Q: What does DFT (PBEsol) give for Ti5Pd in Cmmm (+3% uniaxial strain along [100], other dimensions held) (remark: without LO-TO splitting)?
A: The maximum zone-center phonon frequency (no LO-TO splitting) is 252 1/cm.

Q: What does DFT (PBEsol) give for TiTa$_{2}$Si$_{2}$ in P4/mbm, No. 127?
A: The formation energy per atom is -0.7 eV/atom.

Task: estimate the HSE06+D3 result for GaAlTe$_{2}$ in P-6m2, No. 187 (remark: without LO-TO splitting).
Answer: maximum zone-center phonon frequency (no LO-TO splitting) 443 1/cm

Q: What does hybrid DFT (HSE06) give for RhSn2 in Fm-3m?
A: The formation energy per atom is -0.5 eV/atom.

Task: estimate the hybrid DFT (HSE06) result for CsRbKSb in F-43m, No. 216.
Answer: calculated direct band gap 1.461 eV

Task: estimate the vdW-DF3-opt1 result for Ti5S4 in I4/m.
Answer: calculated band gap 0.0 eV

Q: What does hybrid DFT (HSE06) give for Hf$_{2}$Ag in I4/mmm, No. 139?
A: The volume is 21 A^3/atom.

Q: What does MACE-MPA-0 (machine-learned potential) give for RbNa$_{2}$CuO$_{2}$ in Pnnm, No. 58?
A: The formation energy per atom is -1.2 eV/atom.

Task: estimate the hybrid DFT (HSE06) result for KTlO$_{2}$ in P-3m1, No. 164 (in the KInO$_{2}$ lattice).
Answer: calculated direct band gap 2.528 eV

Task: estimate the DFT (PBEsol) result for LaY$_{2}$Ga in Pmm2, No. 25.
Answer: ρ$_{calc}$ 5.856 g cm⁻³, mean nearest-neighbour (NN) spacing 3.160 angstrom, unit cell dimension a 3.586 angstrom, lattice constant b 4.125 angstrom, unit-cell edge length c 7.407 angstrom and Ga-site bond length averaged over the 12 nearest neighbours 3.310 angstrom

Q: What does hybrid DFT (HSE06) give for Hf5Cd in P4/mmm (-1% uniaxial strain along [100])?
A: The electronic density of states near the Fermi level (within about 0.2 eV) is 0.778 states/eV per atom, the E$_{strained}$ − E$_{unstrained}$ is 1.096 meV/atom and the uniaxial normal stress (compression negative) is -1.545 GPa.

Q: What does hybrid DFT (HSE06) give for MgLaPd$_{2}$Al in I-4m2, No. 119?
A: The electronic density of states near the Fermi level (within about 0.2 eV) is 0.461 states/eV per atom.

Task: estimate the r²SCAN+D3(BJ) result for VS2 in R3m (-1.2% uniaxial strain along [1-100]).
Answer: lowest zone-center optical phonon frequency (negative if imaginary) 217.9 1/cm

Task: estimate the DFT (LDA) result for TaPd in P4/nmm, No. 129.
Answer: electronic density of states near the Fermi level (within about 0.2 eV) 0.564 states/eV per atom and mean Fermi velocity ⟨v$_{F}$⟩ 4.471 10⁵ m/s

Q: What does DFT (r2SCAN) give for BaZnGa$_{2}$Mg in I-4m2, No. 119?
A: The formation energy per atom is -0.4 eV/atom.

Experimentally, Pt2Si (I4/mmm) has a volume of 15.49 Å³/atom (diffraction).
Task: estimate the PET-OMat-S (machine-learned potential) result for diplatinum silicide (Pt$_{2}$Si) in I4/mmm, No. 139.
Answer: volume 16 A^3/atom

Task: estimate the DFT (PBEsol) result for TaPt$_{8}$ in I4/mmm, No. 139 (uniaxial strain ε = -1.6% along [100]).
Answer: lowest zone-center optical phonon frequency (negative if imaginary) 97.19 1/cm

Task: estimate the hybrid DFT (HSE06) result for YNi$_{2}$Ga$_{4}$ in I4/mmm, No. 139.
Answer: formation energy per atom -0.4 eV/atom

Task: estimate the DFT (PBEsol) result for HfTi$_{2}$Os$_{3}$Al$_{6}$ in Imm2, No. 44 (remark: without LO-TO splitting).
Answer: maximum zone-center phonon frequency (no LO-TO splitting) 401 1/cm

Task: estimate the hybrid DFT (HSE06) result for Ni$_{2}$SnSb in P-6m2, No. 187 (biaxial ε$_{∥}$ = -1.2%, (0001) plane).
Answer: calculated band gap 0.0 eV

Q: What does MN12-SX give for C15 TaCr$_{2}$ (+2% uniaxial deformation along [111], cell otherwise fixed)?
A: The calculated band gap is 0.0 eV.

Task: estimate the DFT (r2SCAN) result for LiLuTe$_{2}$ in P-3m1, No. 164.
Answer: ε$_{s}$ 18

Q: What does SevenNet-l3i5 (machine-learned potential) give for NbVMo$_{4}$ in Cmmm, No. 65?
A: The lowest zone-center optical phonon frequency (negative if imaginary) is 103.5 1/cm.

Task: estimate the DFT (PBEsol) result for Ga$_{2}$MoWO$_{8}$F$_{2}$ in P-4m2, No. 115 (uniaxial strain ε = +1.6% along [100]).
Answer: lowest zone-center optical phonon frequency (negative if imaginary) -49.24 1/cm